DFT results

cubic Laves phase TmPt<sub>2</sub> | revTPSS | mean atomic volume: 18 Å³/atom [experiment: volume = 17.97 Å³/atom (diffraction)]
alpha-CdO<sub>4</sub>S | rev-vdW-DF2 | mean atomic volume: 12 Å³/atom [experiment: volume = 12.12 Å³/atom (diffraction)]
Pd<sub>2</sub>In<sub>3</sub> (P-3m1) | MS2 | mean atomic volume: 20 Å³/atom
half-Heusler LiCdP (F-43m) | vdW-DF-cx | mean atomic volume: 19 Å³/atom
TmFeO<sub>3</sub> (Pnma) | HSE06+D3 | mean atomic volume: 11 Å³/atom [experiment: volume = 11.10 Å³/atom (diffraction)]
Li2ZnGe (F-43m) | vdW-DF-cx | mean atomic volume: 14 Å³/atom [experiment: volume = 14.28 Å³/atom (diffraction)]
Sr<sub>4</sub>V<sub>2</sub>O<sub>4</sub>(Se<sub>2</sub>O<sub>5</sub>)(SeO<sub>3</sub>)<sub>4</sub> (Fdd2) | revTPSS | mean atomic volume: 15 Å³/atom [experiment: volume = 14.90 Å³/atom (296 K, diffraction)]
fangite (Tl<sub>3</sub>AsS<sub>4</sub>) | r²SCAN0 | mean atomic volume: 29 Å³/atom [experiment: volume = 27.39 Å³/atom (diffraction)]
VMoO5 (P4/n) | B3LYP | mean atomic volume: 15 Å³/atom [experiment: volume = 13.30 Å³/atom (diffraction)]
La4Cu6MnS10 (P-1) | HSEsol | mean atomic volume: 19 Å³/atom [experiment: volume = 19.36 Å³/atom (diffraction)]
MnIrSn (F-43m) | r²SCAN+D3 | mean atomic volume: 19 Å³/atom [experiment: volume = 19.69 Å³/atom (diffraction)]
GaNb<sub>4</sub>S<sub>8</sub> (F-43m) | r²SCAN+rVV10 | mean atomic volume: 19 Å³/atom [experiment: volume = 19.15 Å³/atom (50 K, diffraction)]
B20 ReSi | HSE06 | mean atomic volume: 13 Å³/atom [experiment: volume = 13.61 Å³/atom (diffraction)]
ThS (Fm-3m) | HSEsol | mean atomic volume: 23 Å³/atom [experiment: volume = 22.93 Å³/atom (diffraction)]
Bi<sub>2</sub>MoO<sub>6</sub> (P2<sub>1</sub>/c) | RPBE (remark: it relaxed far from the starting structure) | mean atomic volume: 20 Å³/atom [experiment: Bi2MoO6 (Pca21): volume = 13.64 Å³/atom (diffraction)]
211 MAX phase Ta<sub>2</sub>AlC | rev-vdW-DF2 | mean atomic volume: 14 Å³/atom